DFT results

According to optB86b-vdW, cubic W (space group Im-3m) has a volume of 16 Å³ per atom. As measured, it has a volume of 15.85 Å³/atom (298 K, diffraction).
At the DFT-PBEsol level, Ta3Sb (space group Pm-3n) shows a calculated band gap of 0.0 eV. Experiment gives it a band gap of 0 eV (A15, a metal, no gap).
According to DFT-PBEsol, a 2D slab of Al2 Se1 Te1 (remark: doubtful) has an electron affinity of 3.7 eV.
At the DFT-r2SCAN level, cubic O6 Sn1 Sr2 Ti1 (space group Fm-3m) shows a formation energy of -3.0 eV per atom.
According to DFT-PBE, B2 RuGa (space group Pm-3m) has a density of states within about 0.2 eV of the Fermi level of 0.916 states/eV per atom and a mean Fermi velocity of 4.720 10⁵ m/s.
At the DFT-PBE level, trigonal S1 Se5 Ti3 (space group P3m1) shows a density of states within about 0.2 eV of the Fermi level of 0.286 states/eV per atom.
At the DFT-r2SCAN level, hexagonal Hg2 La1 (space group P6/mmm) (remark: without LO-TO splitting) shows a highest zone-center phonon frequency of 116 cm⁻¹.
According to DFT-PBEsol, orthorhombic perovskite SrZrO$_{3}$ (space group Pnma) has a longest distance from Zr to its first shell of neighbours of 2.097 Å.
According to DFT-PBE, ScAl5WO12 (space group P1) has a volume of 10 Å³ per atom.
At the MACE-MPA-0 (machine-learned potential) level, KLiTa2O6 (space group R3) (at 9 GPa) shows a volume of 12 Å³ per atom.
At the PET-OMat-S (machine-learned potential) level, orthorhombic Hg2 Se2 Te1 Zn1 (space group Immm) shows a volume of 24 Å³ per atom.
At the DFT-PBEsol level, Hg2AgF3 (space group P-3m1) shows a density of states within about 0.2 eV of the Fermi level of 0.272 states/eV per atom.
According to r2SCAN+rVV10, cubic Ag1 Au1 Cl6 Cs1 K1 (space group F-43m) has a density of states within about 0.2 eV of the Fermi level of 0.218 states/eV per atom.
According to DFT-PBE, rhombohedral Al2 As2 In3 Sb3 (space group R3m) (ε$_{biax}$ = -1% in the (0001) plane) has an energy relative to the unstrained cell of 1.922 meV/atom and a mean in-plane stress, positive in tension of -0.991 GPa.
At the MACE-MPA-0 (machine-learned potential) level, orthorhombic Nb1 O4 Tl1 (space group Cmmm) (remark: without LO-TO splitting) shows a highest zone-center phonon frequency of 689 cm⁻¹.
At the r2SCAN+rVV10 level, HfTi4Se10 (space group P-3m1) shows a density of states within about 0.4 eV of the Fermi level of 0.226 states/eV per atom.